1. FeNi in No. 129: vdW-DF-cx magnetization M 1.5 μB/atom; vs lab value: FeNi (alloy, Fm-3m): saturation moment per atom = 1.64 μB (magnetic induction)
2. CoFePt in No. 107: r2SCAN magnetization M 1.7 μB/atom
3. CdCo2F6 in No. 162, (10-10)-oriented surface, 17.9 Å film: PBEsol magnetization M 0.7 μB/atom
4. F4KSm in No. 62, (001)-oriented surface, 15.3 Å film: HSEsol magnetization M 0.8 μB/atom
5. MnIr4 in I4/m, (110) surface, 12.7 Å film: HISS (remark: not the ground state) magnetization M 0.9 μB/atom
6. Ag2Al2Co in No. 160, (11-20)-oriented surface, 8.4 Å film: r²SCAN+rVV10 magnetization M 0.3 μB/atom
7. Mg3Rh4V in No. 123, (110)-oriented surface, 8.6 Å film: r2SCAN magnetization M 0.1 μB/atom
8. Cl6HoNa3 in No. 14: mTASK magnetization M 0.4 μB/atom
9. NbInS2, (11-20) film, about 8 Å thick, with V for the outermost Nb: HSE06 magnetization M 0.2 μB/atom
10. Co4NbTi5 in No. 123, (110)-oriented surface, 4.2 Å film: r2SCAN (remark: doubtful) magnetization M 0.1 μB/atom
11. Pd2Pt2Sn, thin (100)-oriented layer, about 9 Å thick ({100} on the underlying tetragonal axes), with Co for the outermost Pd: HSE06 magnetization M 0.4 μB/atom
12. NdTe, (001) film, about 10 Å thick: PBEsol magnetization M 1.9 μB/atom